Calculated properties

| crystal | space group | system | method | remark | electron affinity [eV] | experiment |
|---|---|---|---|---|---|---|
| A-type Y2O3 | P-3m1 | (11-20) surface, 9.2 Å film | HSE06@PBE | - | 1.31 | Y2O3 (Ia-3): electron affinity 1.84 eV |
| PtSnZr2S8 | C2/m, monoclinic | two-dimensional crystal, 1 ML | HSE06 | - | 5.15 | - |
| orthorhombic Sr2Si(0 1 0) surface | Pnma, orthorhombic | t_film = 7.7 Å | PBEsol | - | 2.13 | - |
| Sc2TaNbO8 | Cmmm | (010) surface, 6.9 Å film | r2SCAN+D3(BJ)-ATM | - | 3.83 | - |
| InBiSe3 | R3m, rhombohedral | two-dimensional crystal, 2 layers thick | PBE+D3(BJ) | doubtful | 5.15 | - |
| Mo2WS6 | - | two-dimensional crystal | HSEsol | - | 4.24 | - |
| B2CSe | R3m | sheet, 1 layer | HSE06@PBE | doubtful | 2.75 | - |
| InP(1 1 0) surface | - | t_film = 16.6 Å | LDA | - | 4.37 | electron affinity 4.4 eV ((110) face, derived from the photoelectric threshold) |
| Mo3WP4Br4 | - | sheet | PBE | doubtful | 3.15 | - |
| MgCdS2 | R3m | (11-20) surface, 6.1 Å film | vdW-DF | - | 3.39 | - |
| AuAlTe2 | P3m1 | (11-20) surface, 6.6 Å film | PBEsol | - | 4.69 | - |
| Al3Ga2As3Sb2(0 1 0) surface | Cm, monoclinic | t_film = 6.3 Å | PBE | - | 4.81 | - |
| SnGeSe2 | Pmc2_1, orthorhombic | two-dimensional crystal, 2 layers thick | r2SCAN+rVV10 | doubtful | 3.98 | - |
| hexagonal CdH2O2 | - | two-dimensional crystal, 1 ML | HSE06@PBE | - | 1.82 | - |
| ZnCd2SSe2(1 0 0) surface | I-4m2, tetragonal | t_film = 10.5 Å | r2SCAN | - | 4.11 | - |
| HgNa2O2(1 1 0) surface | I4/mmm, tetragonal | t_film = 9.8 Å | PBE | - | 2.88 | - |
| Sn2Ge2TeSe7 | - | two-dimensional crystal | PBEsol | doubtful | 5.50 | - |
| Hf4PtS8Se2 | Cm | sheet, 2 layers | r2SCAN+D3(BJ)-ATM | doubtful | 5.18 | - |
| Mo2S3Se | Pm, monoclinic | two-dimensional crystal, 4 layers thick | r2SCAN+D3(BJ) | doubtful | 5.76 | - |
| CdCl2 | R-3m | sheet, 1 layer | PBE+D3(BJ) | - | 4.00 | - |
| corundum-type Ga2O3(0001) surface | - | t_film = 6.7 Å | r2SCAN | - | 3.57 | Ga2O3 (β): electron affinity 4 eV (bulk) |
| rock-salt AgCl | Fm-3m | (110) surface, 21.2 Å film | PBE | - | 4.52 | AgCl (Fm-3m): electron affinity 3 eV |
| Janus SnSSe | P3m1, trigonal | two-dimensional crystal, 2 layers thick | rev-vdW-DF2 | doubtful | 5.82 | - |
| half-Heusler YNiBi | F-43m | (110) surface, 9.0 Å film | HSE06 | - | 3.20 | - |
| α-KHF2 | I4/mcm | (100) surface, 5.6 Å film | PBE0@PBE | - | 0.85 | - |
| GeSiO4(0 1 0) surface | Cmmm, orthorhombic | t_film = 6.1 Å | PBEsol+D3(BJ) | - | 5.53 | - |
| BiSbSTe2 | R3m, rhombohedral | two-dimensional crystal, 3 layers thick | PBE+D3(BJ) | doubtful | 4.03 | - |
| wurtzite GaP | P63mc | (11-20) surface, 3.8 Å film | PBE+D3(BJ) | - | 3.81 | GaP (cubic, F-43m): electron affinity 4 eV |
| AlN | - | thin (11-20)-oriented layer, thickness: approx. 11 Å | PBEsol | - | 2.89 | - |
| HgCd3MgTe5(1 0 0) surface | Imm2, orthorhombic | t_film = 9.4 Å | PBE | - | 4.08 | - |
| 3C-SiC | F-43m | (110) surface, 6.2 Å film, hydrogen-capped | optB88-vdW | doubtful | 4.13 | - |
| chalcopyrite Ga2PAs(1 1 0) surface | - | t_film = 9.8 Å | r2SCAN | - | 4.26 | - |